Calculated properties

Nb1 O8 Ta2 W1 (space group C2/m), C2/m ordering by PET-OMAD-S (machine-learned potential) → volume per atom 11.5 Å³ per atom
Al1 Ga1 In2 Sb4 (space group R3m) by DFT (PBEsol) → volume per atom 31.8 Å³ per atom
Al4 Pt1 (space group Ccce) by DFT (LDA) → volume per atom 17.0 Å³ per atom
HgZnTe2 (space group P-4m2), -1.5% biaxial strain in the (110) plane by PET-OMat-S (machine-learned potential) → volume per atom 32.6 Å³ per atom
Ta2 W3 (space group Fmmm), ε_[100] = +1%, uniaxial by DFT (PBEsol) → volume per atom 16.4 Å³ per atom
Fe1 O6 Pb2 Ta1 (space group Fm-3m), ε_[111] = +1%, uniaxial by DFT (PBEsol) (remark: not the ground state) → volume per atom 12.7 Å³ per atom
Cd3 Se1 Te2 (space group Imm2) by PET-OMat-S+D3(BJ) (machine-learned potential) → volume per atom 32.6 Å³ per atom
Hf1 O6 Sr2 Zr1 (space group P4/mcc) by DFT (PBE) → volume per atom 14.1 Å³ per atom
Mo1 O6 Re1 (space group P4212), -1% (100) biaxial strain by PET-OMat-S (machine-learned potential) → volume per atom 13.6 Å³ per atom
TaWC2 (space group C2/m) by MACE-MPA-0 (machine-learned potential) → volume per atom 10.9 Å³ per atom
As2 Ta1 (space group C2/m) by DFT (PBEsol) → volume per atom 17.7 Å³ per atom
CdI2-type PtSe2, +1.5% (0001) biaxial strain by rev-vdW-DF2 → volume per atom 20.7 Å³ per atom; vs experiment: unstrained PtSe2 (P-3m1): volume 20.18 Å³/atom (diffraction)
In2Ga2P3As (space group R3m), +3% uniaxial strain along [0001] by DFT (PBEsol) → volume per atom 23.7 Å³ per atom
As7 Ga6 In1 (space group R3m) by PET-MAD-S 1.6+D3(BJ) (machine-learned potential) → volume per atom 23.2 Å³ per atom
Nb1 O6 Pb2 Tl1 (space group Amm2) by DFT (PBEsol) → volume per atom 15.3 Å³ per atom
Co1 Ni1 Pt2 Si4 (space group Pm), under 3 GPa by rev-vdW-DF2 → volume per atom 13.4 Å³ per atom